Sr-Cu-Ga compound SrCuGa (P6$_{3}$/mmc) by rev-vdW-DF2 (remark: doubtful: it includes the strain energy of another functional's geometry) → heat of formation -0.29 eV/atom
Y$_{3}$GaO$_{6}$ (yttrium gallium oxide) (Cmc2$_{1}$), (001) biaxial strain, ε = +1% by HSE06 → computed bandgap energy 5.35 eV; vs lab value: unstrained Y3GaO6 (Cmc21): band gap 5.49 eV (powder, UV-visible absorption)
CsCdAlP$_{2}$ (cesium cadmium aluminum phosphide) (C2/m) by r²SCAN → ⟨d$_{NN}$⟩ (Al site, 6-fold coordination) 2.648 Å
dizirconium carbide (Zr$_{2}$C) (P$\bar{3}$m1) by PBEsol → D(E) averaged from about 0.2 eV below to about 0.2 eV above E$_{F}$ 0.696 states/eV per atom, mean Fermi speed 2.886 10⁵ m/s
Ba3MoN3 (Cmcm) by PBEsol → D(E) averaged from about 0.4 eV below to about 0.4 eV above E$_{F}$ 0.384 states/eV per atom
InCuSbTe$_{4}$ (Imma) by r2SCAN+D4 → heat of formation -0.15 eV/atom
Sr2RuS4 (I4/mmm), at 4 GPa by SCAN+rVV10 → D(E) averaged from about 0.2 eV below to about 0.2 eV above E$_{F}$ 0.592 states/eV per atom
Hf4NiP (P4/mcc) by r²SCAN → heat of formation -0.68 eV/atom
TiNb$_{4}$Se$_{8}$Te$_{2}$ (P3m1) by rev-vdW-DF2 → heat of formation -0.82 eV/atom
NiAgSn2 (P21/m) by PBEsol → lattice parameter along the a axis 5.480 Å, b lattice parameter 4.060 Å, c 7.189 Å, ρ$_{calc}$ 9.018 g/cm3, mean NN distance 2.670 Å, β (conventional cell) 111.6 °
Li2CaZrAs4 (P4mm), +1.5% biaxial strain in the (110) plane by LAK → D(E) averaged from about 0.2 eV below to about 0.2 eV above E$_{F}$ 0.312 states/eV per atom, E$_{strain}$ 2.939 meV per atom, mean in-plane stress σ$_{∥}$ (positive = tensile) 1.660 GPa
brownmillerite Sr2In2O5 (Ima2) by SevenNet-l3i5 (machine-learned potential) → average volume per atom 16.2 Å^3/atom; vs lab value: volume 15.46 Å³/atom (diffraction)
C18H10F6 (P-1), at 4 GPa by LDA → computed bandgap energy 1.04 eV
PtSnS$_{2}$Te$_{2}$ (Imm2) by r²SCAN → average volume per atom 26.7 Å^3/atom
ordered GeSe$_{0.5}$Te$_{0.5}$ (Pmn2$_{1}$) by r2SCAN+rVV10 → lattice parameter along the a axis 3.976 Å, b lattice parameter 11.38 Å, c 4.624 Å, ρ$_{calc}$ 5.583 g/cm3, mean NN distance 2.639 Å, shortest Ge–X distance (X in the first shell) 2.541 Å
Ta-W compound TaW$_{7}$ (C2/m), +0.8% [100] uniaxial strain by HSE06 → average volume per atom 16.1 Å^3/atom
C12H8AuN5O3 (C2), ε_biax = +0.75% in the (001) plane by r2SCAN+D4+SOC (remark: doubtful) → CBM effective mass 3.65 m_e
Lu$_{6}$O$_{3}$N$_{2}$ (C2/m) by PBEsol → Debye temperature from elastic constants 385.3 K
AgSnSb (F-43m) by PET-OMAD-S (machine-learned potential) → average volume per atom 25.4 Å^3/atom
LuNi2Ge2 (I4/mmm), on the lattice of UNi2Ge2 by PBEsol → mean NN distance 2.475 Å, ⟨d$_{NN}$⟩ (Lu site, 16-fold coordination) 3.105 Å
Pd-Sn compound Pd$_{7}$Sn$_{3}$ (C2/m) by PET-OMat-S (machine-learned potential) → heat of formation -0.51 eV/atom
Cs$_{3}$Cl$_{2}$Br (P$\bar{6}$m2) by PBEsol → average volume per atom 42.5 Å^3/atom
C$_{10}$H$_{24}$Cu$_{2}$N$_{4}$O$_{8}$ (P$\bar{1}$), under 4 GPa by rVV10 (remark: not the ground state; doubtful: two programs disagree under rVV10) → computed bandgap energy 0.62 eV
ordered MgSe$_{0.5}$S$_{0.5}$ (P$\bar{4}$m2), -1% [100] uniaxial strain by LDA (remark: doubtful) → hole effective mass m$_{h}$* harmonically averaged over directions 0.609 m_e